Within DFT (PBEsol), TaGa (space group Cmmm) is found to have a mean Fermi velocity of 5.641 10⁵ m/s, a Drude plasma energy (mean over directions) of 5.434 eV and a resistivity times mean free path, ρλ (mean over directions) of 12.29 10⁻¹⁶ Ω m².

RuIn₃ (space group P4₂/mnm) (+2.4% biaxial strain in the (110) plane) was studied in PET-OMat-S (machine-learned potential), where its energy relative to the unstrained cell equals 12.11 meV/atom and its mean in-plane stress, positive in tension equals 3.396 GPa.

Y2Ni2Ga (space group Immm) (+1.5% biaxial strain in the (001) plane, other dimensions held) was studied in DFT (PBEsol), where its lowest optical phonon at the zone centre (negative if imaginary) equals 123.3 cm⁻¹.

Nb₅Zn (space group P6̄2m) (on the lattice of Zr5Zn) was studied in r2SCAN meta-GGA, where its lowest optical phonon at the zone centre (negative if imaginary) equals -70.82 cm⁻¹.

thortveitite-type In₂Si₂O₇ (-2.4% uniaxial strain along [010], other dimensions held) was studied in r2SCAN meta-GGA (remark: without LO-TO splitting), where its top optical phonon equals 1158 cm⁻¹. In experiments on unstrained In2Si2O7 (C2/m), the highest zone-centre phonon is 1175 cm⁻¹ (infrared spectroscopy).

ZnAl₂Se₄ (space group P4̄2m) was studied in LDA+U, where its volume equals 22.5 Å³ per atom. Experimentally, ZnAl2Se4 (I-4) has a volume of 23.58 Å³/atom (diffraction).

ordered Ge₀.₇Si₀.₃ (space group R3m) was studied in HSE06 hybrid DFT, where its calculated smallest direct gap equals 1.235 eV and its hole mass (harmonic mean over directions) equals 0.135 m_e.

Li₂PbGeCl₆ (space group R3) was studied in r2SCAN+rVV10, where its energy of formation equals -1.54 eV per atom.